1. cubic TaW2Ru (space group Fm-3m): PET-MAD-S 1.6 (machine-learned potential) longitudinal speed of sound in a polycrystal 4.656 km/s, transverse speed of sound in a polycrystal 2.361 km/s, elastic Debye temperature 314.6 K
2. tetragonal YPdAl5 (space group P4/mmm): rVV10 (remark: without LO-TO splitting) highest zone-center phonon frequency 316 cm⁻¹
3. monoclinic HfZrTiS6 (space group Cm): r²SCAN+D3(BJ) lattice constant a 13.15 Å, lattice constant b 3.571 Å, lattice constant c 8.482 Å, density 4.405 g/cm³, mean distance to the nearest neighbour 2.479 Å, β of the conventional cell 105.2 °
4. tetragonal tungsten trisulfide (WS3) (space group P-421m): DFT-PBEsol volume 25.0 Å³ per atom
5. tetragonal Sc5GaAs6 (space group P4/mmm): TPSS density of states within about 0.4 eV of the Fermi level 0.238 states/eV per atom
6. Na2ZrSeO6 (space group R-3): MACE-MPA-0 (machine-learned potential) lowest optical phonon at the zone centre (negative if imaginary) 59.41 cm⁻¹
7. monoclinic C6H10O6 (space group C2), under 2 GPa pressure: optB86b-vdW calculated band gap 4.10 eV
8. orthorhombic Sc2PSbO8 (space group Cmmm): DFT (r2SCAN) hole mass (harmonic mean over directions) 2.031 m_e, shear modulus (Hill average) 114.7 GPa, Young's modulus (Hill average) 291.7 GPa, Poisson's ratio (Hill average) 0.272, longitudinal speed of sound in a polycrystal 8.725 km/s
9. RuPtP (space group F-43m), -0.5% biaxial strain in the (110) plane: DFT (r2SCAN) density of states within about 0.2 eV of the Fermi level 0.327 states/eV per atom, mean Fermi velocity 8.872 10⁵ m/s, energy relative to the unstrained cell 0.850 meV/atom, mean in-plane stress, positive in tension -1.871 GPa
10. CaRuO4 (space group I41/amd): OFR2 volume 14.6 Å³ per atom
11. monoclinic HfZrTi2S4Se4 (space group C2/m), under 4 GPa pressure: SCAN+rVV10 volume 20.5 Å³ per atom
12. monoclinic HfCu5Au4 (space group C2/m): SevenNet-0 (machine-learned potential) shear modulus (Hill average) 25.80 GPa, Young's modulus (Hill average) 72.88 GPa, Poisson's ratio (Hill average) 0.412, longitudinal speed of sound in a polycrystal 3.534 km/s, transverse speed of sound in a polycrystal 1.365 km/s, elastic Debye temperature 185.2 K
13. monoclinic C6H6N2O4S (space group Cc), under 1.5 GPa pressure: M06-HF calculated smallest direct gap 9.299 eV
14. tetragonal Hf3VCo4 (space group P4/mmm), (001) in-plane biaxial strain of +1%: hybrid DFT (HSE06) net magnetic moment 0.64 μB per atom
15. monoclinic HfSn3O8 (space group P2), under 6 GPa pressure: DFT-PBEsol mean electron effective mass 0.29 electron masses
16. hexagonal SrCaPt6In4 (space group P6/mmm): DFT-PBEsol volume 20.2 Å³ per atom
17. LaO2 (space group Fm-3m): DFT (r2SCAN) volume 15.8 Å³ per atom
18. trigonal ordered Cd0.5Zn0.5O (space group P3m1), uniaxial [1-100] strain of +1%: DFT (r2SCAN) volume 14.1 Å³ per atom
19. cubic iron (Fe) (space group Fm-3m), applied [001]–[110] shear of +3.6%: DFT (LDA) calculated band gap 0.00 eV [experimental value: unstrained Fe (Im-3m): band gap 0 eV (a metal, no gap)]
20. rhombohedral LiOsF6 (space group R-3): DFT (r2SCAN) net magnetic moment 0.38 μB per atom
21. cubic manganese aluminum (MnAl) (space group Pm-3m): TM volume 12.4 Å³ per atom
22. CsSe3Cl (space group R3m): HSE06@PBE calculated smallest direct gap 2.134 eV
23. triclinic C10H18Br2N4S2Sn (space group P-1): SCAN0 calculated smallest direct gap 5.471 eV
24. trigonal silicon carbide (SiC) (space group P3m1), (11-20) in-plane biaxial strain of -2%: GFN1-xTB (tight binding) volume 11.0 Å³ per atom [experimental value: unstrained SiC (R3m): volume 10.33 Å³/atom (diffraction)]